First-principles data

* Cd$_{5}$ZnO$_{6}$ (C2/m, monoclinic), hydrogen substitutional on oxygen (HO) (site 1 of 2), 1 in 18: r²SCAN unit cell dimension a 5.708 Å, cell length b 9.862 Å, cell length c 5.701 Å, average distance from the impurity site to the 6 nearest atoms 2.380 Å, relative change in volume per atom 0.788 %
* SrLa$_{2}$Cu$_{6}$ (P6/mmm, hexagonal): r²SCAN unit cell dimension a 7.437 Å, cell length c 3.947 Å, crystal density 6.559 g/cc, average nearest-neighbor distance 2.689 Å, shortest nearest-neighbor distance 2.449 Å
* CaYRh$_{2}$ (P4/mmm, tetragonal): r²SCAN unit cell dimension a 3.402 Å, cell length c 6.859 Å, crystal density 7.003 g/cc, average nearest-neighbor distance 2.926 Å, shortest nearest-neighbor distance 2.896 Å
* Cu$_{2}$P, (111) slab, about 12 Å thick: GGA-PBEsol unit cell dimension a 3.842 Å, average nearest-neighbor distance 2.308 Å, thickness d from the bottommost to the topmost atom 10.11 Å
* ZrTaSeTe3 (P3m1): r2SCAN+D3(BJ) unit cell dimension a 3.786 Å, cell length c 13.32 Å
* LuIr3B2 (P6/mmm), Sr substituting for Lu, 1 in 6: r²SCAN unit cell dimension a 5.459 Å, cell length c 3.081 Å, average distance from the impurity site to the 20 nearest atoms 3.160 Å, relative change in volume per atom 0.688 %
* BiAlO$_{3}$ (P4mm, tetragonal), titanium substitutional on aluminum (TiAl), 1 in 8: r²SCAN unit cell dimension a 3.650 Å, cell length c 4.518 Å, average distance from the impurity site to the 5 nearest atoms 1.956 Å, relative change in volume per atom 1.925 %
* YbIr$_{2}$ (Fd$\bar{3}$m, cubic), calcium substitutional on ytterbium (CaYb), 1 in 8: r²SCAN unit cell dimension a 7.481 Å, average distance from the impurity site to the 16 nearest atoms 3.162 Å, relative change in volume per atom 0.403 %
* BaSr$_{2}$MgSi$_{2}$O$_{8}$ (P$\bar{3}$m1, trigonal): HSE unit cell dimension a 5.502 Å, cell length c 7.009 Å
* Sr2As (I4/mmm), P substituting for As, 1 in 10: r²SCAN unit cell dimension a 4.835 Å, cell length c 16.83 Å, average distance from the impurity site to the 9 nearest atoms 3.351 Å, relative change in volume per atom -0.535 %
* K$_{5}$CoPoO$_{2}$ (P4/mmm, tetragonal), tellurium substitutional on polonium (TePo), 1 in 4: r²SCAN unit cell dimension a 5.435 Å, cell length c 8.915 Å, average distance from the impurity site to the 12 nearest atoms 3.699 Å, relative change in volume per atom -0.411 %
* Ta$_{3}$Ag (Pm$\bar{3}$n, cubic): r²SCAN unit cell dimension a 5.214 Å, crystal density 15.25 g/cc, average nearest-neighbor distance 2.684 Å, mean Ta–neighbor distance (14 nearest neighbors) 3.030 Å
* Nb2VW (P4/mmm), Zr substituting for V, 1 in 8: r²SCAN (remark: not the ground state; doubtful) unit cell dimension a 4.548 Å, cell length c 3.202 Å, average distance from the impurity site to the 8 nearest atoms 2.855 Å, relative change in volume per atom 1.412 %
* Ba$_{5}$Bi$_{2}$O$_{2}$ (P4/mmm, tetragonal), arsenic substitutional on bismuth (AsBi) (12-fold site), 1 in 8: r²SCAN unit cell dimension a 5.377 Å, cell length c 10.65 Å, average distance from the impurity site to the 12 nearest atoms 3.897 Å, relative change in volume per atom -0.871 %
* Ag$_{3}$TaSSe$_{3}$ (R3m, rhombohedral), lead substitutional on silver (PbAg), 1 in 12: HSE unit cell dimension a 9.068 Å, cell length c 10.91 Å, average distance from the impurity site to the 4 nearest atoms 2.994 Å, relative change in volume per atom 2.505 %
* ringwoodite (Mg$_{2}$SiO$_{4}$): HSE unit cell dimension a 5.698 Å, cell length c 8.059 Å [experiment: a = 8.063 Å (diffraction)]